compound	space group	method	result	experiment
SnGeN2	Ima2	GGA-PBEsol	atomic volume 13.8 Å^3/atom	-
wurtzite ZnSe	P63mc, No. 186	GGA-PBEsol	heat of formation -0.67 eV atom⁻¹	ZnSe (F-43m): formation enthalpy = -160 kJ/mol, or -0.85 eV/atom (298 K, thermochemical tables)